Experimentally, HfSiO4 (I41/amd) has a linear thermal expansion coefficient of 6.1 10⁻⁶/K (along c, 298 to 1073 K, high-temperature XRD). Within r²SCAN, quasi-harmonic to first order, zircon-type hafnium orthosilicate is found to have a thermal expansion along c at 300 K by r2SCAN of 4.3 10⁻⁶/K.

K2AgP [Cmcm] was studied in strained cells' levels (r²SCAN, without spin-orbit coupling), where its electrons' deformation potential equals 1.5 eV.

Experimentally, SnS2 (berndtite, P-3m1) has a band gap of 2.1 eV. Within HSE06 hybrid DFT, tin(IV) sulfide [Pa-3] is found to have a theoretical band gap of 0.0 eV.

Sc2Mn3Al [C2] was studied in r2SCAN meta-GGA, where its theoretical band gap equals 0.0 eV.

La4SnSe3 [I4/mmm] was studied in r2SCAN meta-GGA, where its density equals 6.22 g/cm³, its energy above competing phases equals -3 meV/atom, its cohesive energy equals 5.26 eV/atom and its states at Fermi level equals 0.42 per eV per atom.

Within r2SCAN meta-GGA, Ba2YGaTe5 [Cmc21] is found to have a lattice thermal conductivity along a at 300 K by the Boltzmann equation in r2SCAN of 2.24 W/(m K), a lattice thermal conductivity along b at 300 K by the Boltzmann equation in r2SCAN of 0.51 W/(m K), a lattice thermal conductivity along c at 300 K by the Boltzmann equation in r2SCAN of 0.76 W/(m K), a free path beyond which half of the heat is carried at 300 K by the Boltzmann equation in r2SCAN of 19.7 nm, a mean lattice thermal conductivity with one isotope of each element at 300 K by the Boltzmann equation in r2SCAN of 1.18 W/(m K) and a share of the heat-carrying phonons' scattering that is by four-phonon collisions at 300 K by the Boltzmann equation in r2SCAN of 8.5 %.

Within HSE06 hybrid DFT, CuCd2GaS4 [I-4] (temperature: 300) is found to have a lattice thermal conductivity in its best direction at 300 K by the Boltzmann equation in HSE06 of 6.72 W/(m K), a mean lattice thermal conductivity with one isotope of each element at 300 K by the Boltzmann equation in HSE06 of 6.65 W/(m K), a share of the heat-carrying phonons' scattering that is by four-phonon collisions at 300 K by the Boltzmann equation in HSE06 of 18.3 %, a free path beyond which half of the heat is carried at 300 K by the Boltzmann equation in HSE06 of 145.5 nm, a lattice thermal conductivity along a at 300 K by the Boltzmann equation in HSE06 of 6.72 W/(m K) and a lattice thermal conductivity along b at 300 K by the Boltzmann equation in HSE06 of 6.72 W/(m K).

Within r²SCAN+rVV10, Sb3TeS2 [P-3m1] is found to have a density of 5.56 g/cm³, an energy above competing phases of 48 meV/atom, a cohesive energy of 3.01 eV/atom and a states at Fermi level of 0.034 per eV per atom.

Within r2SCAN meta-GGA, Ba3TaNb4O15 [P4/mbm] is found to have a shear modulus of 100 GPa and a Young's modulus of 251 GPa.

Within r2SCAN meta-GGA, Hf4CN3 [R-3m] is found to have a theoretical band gap of 0.0 eV.

Within r2SCAN meta-GGA, ordered Hf0.5Zr2.5C2 [C2/m] is found to have a net moment of 0.0 μB/atom.

CaNi3 [R-3m] was studied in r²SCAN, for the best-conducting or the mean polarisation, where its energy of the lowest plasmon for the best-conducting or the mean polarisation equals 9.27 eV.